Calculated properties

With r2SCAN, we obtain for ordered Ba₁.₅Sr₀.₅ZnBiSb [Pm] (remark: without LO-TO splitting) a top optical phonon of 187 cm-1.

With r2SCAN+rVV10, we obtain for the Ti-Mo-Rh compound Ti₃MoRh₂ [P4/mmm] a volume of 14.9 Å³/atom.

Calculations on the Ru-Rh compound RuRh₃ [P6̄m2] with RPA@r2SCAN (remark: doubtful: it includes the strain energy of another functional's geometry) yield an energy of formation of 0.02 eV/atom.

Calculations on the Zr-Cr-Ir-Pd compound Zr₆Cr₃Ir₂Pd [Cmmm] with r2SCAN yield an energy of formation of -0.37 eV/atom.

With r2SCAN, we obtain for NaBa₄CuC₂O₁₀ [I4̄2m] a volume of 14.5 Å³/atom.

Calculations on In₂Bi₂Se₅ (indium bismuth selenide) [P3̄m1] with rVV10 yield a volume of 28.5 Å³/atom.

With HSE06, we obtain for NaAcSbH [P6̄m2] (uniaxially strained by +1% along [0001]) a theoretical smallest direct gap of 1.334 eV, an energy relative to the unstrained cell of 0.595 meV/atom and a uniaxial stress, positive in tension of 0.816 GPa.

Calculations on the Sc-Pt-Ga compound ScPt₂Ga [P6₃/mmc] with r2SCAN yield an energy of formation of -1.12 eV/atom.

Experimentally, GaSe (R3m) has a = 3.75, c = 24 Å (3-layer polytype). Experimentally, GaSe (hexagonal, layered) has a density of 5.03 g/cm³. With HSE06+D3, we obtain for gamma-GaSe [R3m] a lattice constant a of 3.760 Å, a lattice constant c of 24.50 Å, a density of 4.939 g/cm³, a mean distance to the nearest neighbour of 2.453 Å, a shortest distance from Se to its first shell of neighbours of 2.457 Å and a longest distance from Se to its first shell of neighbours of 2.458 Å.

With HISS, we obtain for Ta₃ZrVN₅ (tantalum zirconium vanadium nitride) [P3m1] a density of states within about 0.2 eV of the Fermi level of 0.155 states/eV per atom.

With PET-OMat-S (machine-learned potential), we obtain for LaCuC₂ (lanthanum copper carbide) [Cmcm] (remark: without LO-TO splitting) a top optical phonon of 1331 cm-1.

With r2SCAN, we obtain for Mg3Hf2TiIr3Al3 [Imm2] (+0.75% biaxial strain in the (001) plane) a lowest optical phonon at the zone centre (negative if imaginary) of 80.87 cm⁻¹, a mean electronic relative permittivity of 17.38 and a long-wavelength refractive index (mean over directions) of 4.168.

Calculations on Cu₂HgGeTe₂SSe [Cm] (uniaxially strained by +2.4% along [001], zero transverse strain) with r2SCAN yield a density of states within about 0.2 eV of the Fermi level of 0.071 states/eV per atom, an energy relative to the unstrained cell of 4.092 meV/atom and a uniaxial stress, positive in tension of 2.153 GPa.

Calculations on Cr3Si-type Mo₃Pt with r2SCAN+rVV10 (remark: doubtful: it includes the strain energy of another functional's geometry) yield an energy of formation of -0.10 eV/atom.

Calculations on the Y-Hf-Ir-Al compound YHfIr₂Al [I4̄m2] with HSE06 yield a theoretical band gap of 0.00 eV.

With TM, we obtain for the Ti-Ru-In compound TiRu₂In [Fm3̄m] a volume of 15.4 Å³/atom.